BaLi4P2 (#166) was studied in SCAN+rVV10 (remark: doubtful: the cell isn't fully relaxed), where its conduction-band effective mass equals 0.45 mₑ. Within PBEsol, Zn3SeTe2 (#21) (+1.5% (001) biaxial strain) is found to have an elastic strain energy of 2.568 meV per atom, a direction-averaged in-plane stress σ_ip (positive for tension) of 1.341 GPa and a hole effective mass m_h* harmonically averaged over directions of 0.308 mₑ. Hf5NbAl2C4 (#156) was studied in LDA, where its density of states within about 0.4 eV of the Fermi energy equals 0.281 states/eV per atom. Within PBEsol+DMFT, La2Ni17 (#166) is found to have a maximum PM-phase persistent d-shell moment of 0.307 Bohr magnetons, a largest equal-time local magnetic moment of any d shell of 1.030 Bohr magnetons and a quasiparticle mass enhancement of 2.050. Within PBEsol, PbZn5S5Se (#156) is found to have a cell volume per atom of 21.7 A^3/atom. Within PBEsol, MoAu8 (I4/mmm) is found to have a ΔH_f of 0.18 eV per atom. Within PET-MAD-S 1.6 (machine-learned potential), Pt6Ga8Si (#148) (remark: without LO-TO splitting) is found to have a highest Γ-point phonon frequency of 309 1/cm. MgYPd5AsP (#99) was studied in HSE06 (remark: doubtful: it includes the strain energy of another functional's geometry), where its ΔH_f equals -0.99 eV per atom. YMg2La (Fm-3m) was studied in PBEsol, where its cell volume per atom equals 28.2 A^3/atom. Sr2CaMgCl8 (#65) was studied in PBEsol, where its calculated smallest valence-to-conduction band gap at the same k-point equals 4.735 eV. Within PBEsol, MoNi3 (#47) is found to have a cell volume per atom of 11.6 A^3/atom. Experimentally, MoNi3 (Pmmn) has a volume of 11.90 Å³/atom (diffraction). Within PBEsol+SOC, Ag7Cu (#225) is found to have a density of states within about 0.2 eV of the Fermi energy of 0.287 states/eV per atom. Cs4K2SbP (#187) was studied in r2SCAN, where its cell volume per atom equals 46.7 A^3/atom. Ta2MoO8 (#35) (pressure: 15 GPa) was studied in PBEsol, where its hole effective mass m_h* harmonically averaged over directions equals 2.249 mₑ. rutile vanadium(IV) oxide (udud magnetic order) was studied in LDA (VWN), where its net spin moment equals 0.00 Bohr magnetons per atom. Within MACE-MPA-0 (machine-learned potential), SrCa2Ni9 (#166) is found to have a cell volume per atom of 15.0 A^3/atom.